Lattice constant c: theory against experiment

Rb2Zr3OF12 (R-3m). Calculations give 29.77 Å with DFT-PBEsol. Experiment gives 29.63 Å (diffraction).

GdCr6Ge6 (P6/mmm). Calculations give 8.326 Å with PBE+U. In the lab it is 8.29 Å (polycrystal, powder X-ray diffraction).

MnSb2O6 (P321). Calculations give 4.805 Å with PBE+U. Experiment gives 4.718 Å (trigonal chiral P321, single crystal, 2 K, single-crystal neutron diffraction), 4.721 Å (diffraction) and 4.724 Å (chiral trigonal, 300 K, powder diffraction).

AgBiCr2O8 (I-4). Calculations give 11.54 Å with DFT-PBEsol, 11.62 Å with DFT (r2SCAN) and 11.83 Å with DFT-PBE. In the lab it is 11.909 Å (diffraction).